Calculated properties

orthorhombic LuFeO3 (Pnma) / rVV10 / formation energy -2.57 eV/atom
thallous oxide (R-3m, #166) / LDA / formation energy -0.67 eV/atom [measured: formation enthalpy = -42.24 kcal/mol, or -0.6106 eV/atom]
orthorhombic Ag8GeS6 / B3LYP (remark: it relaxed far from the starting structure) / formation energy -0.25 eV/atom [measured: formation enthalpy = -287.9 kJ/mol, or -0.1989 eV/atom (powder, 298 K, EMF with Ag4RbI5 solid electrolyte)]
triclinic thallium antimony sulfide / HSEsol / formation energy -0.35 eV/atom
B19 PdTi (Pmma, #51) / MACE-MPA-0 (a learned potential that was trained on PBE), at its own relaxed structure and not DFT's / formation energy -0.55 eV/atom
defect chalcopyrite mercury gallium selenide (I-4, #82) / r²SCANh / formation energy -0.64 eV/atom
fluorite-type AuIn2 / r²SCAN+rVV10, corrected for spin-orbit coupling / formation energy -0.31 eV/atom [measured: formation enthalpy = -18 kcal/mol (298.15 K)]
tetragonal LaC2 (I4/mmm) / r2SCAN / formation energy -0.32 eV/atom [measured: formation enthalpy = -17 kcal/mol (298 K)]
K3YF6 (P21/c) / revPBE+D3 / formation energy -3.36 eV/atom
calomel (dimercury dichloride) / BEEF-vdW, with its ensemble's spread / formation energy -0.58 eV/atom [measured: formation enthalpy = -265.2 kJ/mol for Hg2Cl2, or -0.6872 eV/atom (compiled standard thermodynamic table)]
NaBa4Sb3O12 (Im-3m) / RPBE / formation energy -1.92 eV/atom
gallium(III) chloride (C2/m, #12) / optB88-vdW / formation energy -1.27 eV/atom [measured: formation enthalpy = -1.36 eV/atom (298 K, thermochemical tables)]